Within DFT-PBEsol, TiMo2 (space group I4/mmm) is found to have an a-axis lattice constant of 3.113 Å, a unit-cell edge length c of 9.485 Å, a calculated density of 8.665 g/cm³ and a mean NN distance of 2.678 Å.

monoclinic SnGeSi2O8 (space group P2/m, No. 10) ((001) biaxial strain, ε = +1.2%) was studied in DFT-PBE, where its maximum first-shell Ge–neighbour separation r_max equals 1.949 Å and its strain perpendicular to the (001) plane equals -1.227 %.

Within DFT-PBEsol, Ba2PbTiO6 (space group Pmm2) is found to have an atomic volume of 14.3 A^3/atom.

Within PET-OMat-S+D3(BJ) (machine-learned potential), monoclinic Bi2In2Se3Te3 (space group Cm, No. 8) is found to have an atomic volume of 29.8 A^3/atom.

Within DFT-r2SCAN, a two-dimensional (2D) nanosheet of NbMoSe4 (in-plane ε_xx = ε_yy = +2.25%) is found to have an E_vac − E_F of 5.70 eV.

Within DFT-PBEsol, Co3Pd (space group Imm2) (-3.6% biaxial strain in the (010) plane, other dimensions held) is found to have a calculated energy gap of 0.00 eV.

Within DFT-PBEsol, α-GeTe (space group R3m) (at 3 GPa) is found to have an a-axis lattice constant of 4.104 Å, a unit-cell edge length c of 10.19 Å, a calculated density of 6.710 g/cm³, a mean NN distance of 2.812 Å, a shortest Te–X distance (X in the first shell) of 2.812 Å and a maximum first-shell Te–neighbour separation r_max of 3.026 Å. Experiment gives GeTe (R3m) at ambient pressure a = 4.173, c = 10.691 Å (300 K, diffraction) and a density of 6.2 g/cm³.

monoclinic HgZn5S4Se2 (space group Cm, No. 8) (+1.5% (001) biaxial strain, out-of-plane dimension fixed) was studied in DFT-r2SCAN, where its calculated E_g^dir equals 1.315 eV.

Within DFT-PBE, cubic Laves phase SrPd2 (space group Fd-3m) is found to have a density of states within about 0.2 eV of the Fermi energy of 0.462 states/eV per atom.

MgCdZn2S4 (space group P3m1) (-1.5% uniaxial strain along [11-20]) was studied in PBE0@PBE, where its calculated E_g^dir equals 3.274 eV.

Within DFT-r2SCAN, hexagonal WSi2 (space group P6222) (+2% biaxial strain in the (11-20) plane, other dimensions held) is found to have a mean NN distance of 2.605 Å, a shortest W–X distance (X in the first shell) of 2.617 Å and a maximum first-shell W–neighbour separation r_max of 2.725 Å.

Within DFT (LDA), tetragonal CuSbF2Cl2 (space group P4mm, No. 99) (remark: doubtful) is found to have a lowest zone-center optical phonon frequency (negative if imaginary) of -76.19 1/cm.

trigonal Ga5AlN6 (space group P3m1, No. 156) was studied in DFT-r2SCAN, where its atomic volume equals 11.2 A^3/atom.

Li2Ca (space group Fd-3m) was studied in DFT (LDA), where its Poisson's ratio (Voigt–Reuss–Hill average) equals 0.310, its speed of sound (longitudinal, polycrystalline) equals 4.939 km/s, its speed of sound (shear waves, polycrystal) equals 2.594 km/s and its Debye temperature Θ_D from the average sound velocity equals 293.1 K.

trigonal In4TeSe2S (space group P3m1, No. 156) was studied in PET-MAD-S 1.6+D3(BJ) (machine-learned potential), where its lowest zone-center optical phonon frequency (negative if imaginary) equals 18.71 1/cm.

cubic FePtNi6 (space group Fm-3m, No. 225) was studied in EAM (force field), where its lowest zone-center optical phonon frequency (negative if imaginary) equals 90.13 1/cm.